Benchmark for Ta4AlC3 MAX phase

Thermal expansion at 300 K: calculated: r²SCAN 5.6 10⁻⁶/K | measured: 8.2 10⁻⁶/K (413 MAX phase, polycrystal, dilatometry)
Shear modulus: calculated: GGA-PBE 149 GPa; vdW-DF-cx 155 GPa; HSE 163 GPa; revPBE 145 GPa; LDA 163 GPa; revPBE+D3 166 GPa; PBE0 160 GPa; BEEF-vdW 149 GPa; GGA-PBEsol 159 GPa; SCAN 156 GPa; r²SCAN 159 GPa; rev-vdW-DF2 151 GPa; optB88-vdW 145 GPa; vdW-DF3-opt2 152 GPa | measured: 132 GPa
Lattice thermal conductivity at 300 K: calculated: r²SCAN 37 W/(m K) | measured: 19 W/(m K) (thermal conductivity, 413 MAX phase, 298 K, lattice part); 38 W/(m K) (thermal conductivity, 300 K); 38.4 W/(m K) (thermal conductivity, 298 K)